r²SCAN with HSE06 band edges run on Ba2O16Zr7 in R-3, No. 148, F dopant on an O site (F_O), site 18f at 0.01 0.27 0.96, in the growth that favours it most (remark: further charges may be stable) finished: defect formation energy at mid-gap = -1.26 eV
r²SCAN run on CrB-type VB in Cmcm, dilute Bi solute (remark: it replaces V; with a chemical potential of -1.21 eV for the replaced atom) finished: enthalpy of solution from the pure element = 7.78 eV
r²SCAN run on BaO5Ti2 in Pnma, No. 62 finished: mean atomic volume = 13.8 Å^3/atom [experiment: BaO5Ti2 (C2): volume 12.70 Å³/atom (293 K, diffraction)]
r²SCAN with HSE06 band edges run on Ca2O4Zr in Pbam, No. 55, La dopant on a Ca site (La_Ca) (remark: further charges may be stable) finished: number of unpaired electrons (q = +1) = 0.00, number of unpaired electrons (q = 0) = 1
r²SCAN run on B2CeRu in Pnma, No. 62, (001) facet, outermost layer 2 B, subsurface 2 B and, on the other side, outermost layer Ce, subsurface Ru finished: average surface energy = 2.39 J/m2, directionally averaged mean tensile surface stress f = 0.4 N/m
r²SCAN run on YCu7O12 in Im-3, (110) surface, ending in half a plane of O over 2 O and O and, on the other side, ending in half a plane of O over O finished: average surface energy = 1.25 J/m2, directionally averaged mean tensile surface stress f = 2.3 N/m
r²SCAN+rVV10 run on Hg2Cd2ZnSe5 in I-4m2, (1110) surface, ending in Hg2Cd2ZnSe5 over Hg2Cd2ZnSe5 finished: calculated surface band gap = 0.28 eV
r²SCAN with HSE06 band edges run on Ag2AlBS4 in I-4, No. 82, vacancy on the Al sublattice (V_Al) finished: (+/0) defect level above the top of the valence band = 0.89 eV, donor ionization energy (+/0) = 2.34 eV, acceptor ionization energy (0/-) = 1.21 eV, (0/-) defect level below the bottom of the conduction band = 2.02 eV, (-/2-) defect level above the top of the valence band = 1.21 eV, (-/2-) defect level below the bottom of the conduction band = 2.02 eV
r²SCAN with HSE06 band edges run on Mg4P6N12S in I-43m, C on N's site finished: number of unpaired electrons (q = +1) = 2, number of unpaired electrons (q = 0) = 1, number of unpaired electrons (q = -1) = 0.00
r²SCAN with HSE06 band edges run on Al2MoO6 in P4_2/mnm, No. 136, Ni dopant on a Mo site (Ni_Mo), in the growth that favours it most (remark: further charges may be stable) finished: defect formation energy at mid-gap = 3.93 eV
r²SCAN run on Pd2SnY in Fm-3m, No. 225, copper dissolved at low concentration (remark: it replaces Y; with a chemical potential of -1.8 eV for the replaced atom) finished: enthalpy of solution from the pure element = 0.39 eV
r²SCAN with HSE06 band edges run on MgSe4Zn3 in I-42m, No. 121, F dopant on a Se site (F_Se), in the growth that favours it most finished: defect formation energy at mid-gap = 1.65 eV
r²SCAN run on B4Dy4F2O11 in C2/c, No. 15, (001) facet, outermost layer B, subsurface O and O finished: outward shift δz of outer B atoms with respect to mid-slab = -0.48 Å
r²SCAN with HSE06 band edges run on Ra2B5O9I in Pnn2, B vacancy, site 4c at 0.26 0.99 0.13 (remark: further charges may be stable) finished: zero-phonon line for hole capture in charge state -3 = 2.96 eV, relaxation energy E_rel (hole capture, initial charge -3) = 1.22 eV, avg. phonon energy (h⁺ capture at q = -3) = 52 meV, classical barrier for nonradiative hole capture in charge state -3 = 0.62 eV, peak photon energy emitted if hole capture by the -3 charge state is radiative = 1.74 eV, emission linewidth at room temperature for hole capture by the -3 charge state = 0.68 eV
r²SCAN run on Ca0.65Sr0.35MoO4 in I4_1/a, No. 88, configurationally random alloy finished: E_form = -2.75 eV per atom
r²SCAN run on DyMo6S8 Chevrel phase, (10-11) facet, outermost layer half a plane of Dy, subsurface S finished: surface energy γ = 0.63 J/m2
r²SCAN run on SSe4Zn5 in R3m, No. 160, self-trapped hole (STH) (remark: no self-trapped carrier was found) finished: trapping energy E_trap = 0.00 eV
r²SCAN run on HfO4Si in I4_1/amd, No. 141, N-N pair (N_O–N_O) (remark: the host may rearrange around N_O–N_O(+3)) finished: pair binding energy (positive if bound) for N_O (q = +1) + N_O (q = +2) → (N_O-N_O) (q = +3) = 3.52 eV
r²SCAN run on Al2Cr in Pnma, No. 62, (013) facet, outermost layer Al2Cr, subsurface Al2Cr finished: half the trace of the surface stress tensor (tensile positive) = 1.3 N/m
r²SCAN run on covellite CuS in P6_3/mmc, No. 194, (10-10) facet, outermost layer Cu (out of Cu3S), subsurface Cu2S (out of Cu3S) and 4 S finished: outward shift δz of outer Cu atoms with respect to mid-slab = -1.64 Å
r²SCAN+rVV10 with HSE06 band edges run on AlK3P2 in P-1, No. 2, Si dopant on a P site (Si_P), site 2i at 0.5 0.83 0.32, in the growth that favours it most (remark: further charges may be stable) finished: formation energy at the VBM for charge state +1 = 1.45 eV, formation energy at the VBM for charge state 0 = 0.86 eV, formation energy at the VBM for charge state -1 = 1.67 eV
HSE06 run on Mg6CdZnO8 in P4/mmm, Li on Cd's site finished: acceptor ionization energy (0/-) = 0.04 eV, (0/-) defect level below the bottom of the conduction band = 2.92 eV
r²SCAN+rVV10 with HSE06 band edges run on Cu3TaTe4 in P-43m, interstitial Te (remark: further charges may be stable) finished: number of unpaired electrons (q = +1) = 1, number of unpaired electrons (q = 0) = 0.00
HSE06 run on O15S2Sb6 in Ccc2, No. 37, (110) facet, outermost layer half a plane of O, subsurface S (out of OS), O, O (out of OS), O, Sb, half a plane of O and Sb, from the bulk band edges finished: ionization potential (IP) = 8.94 eV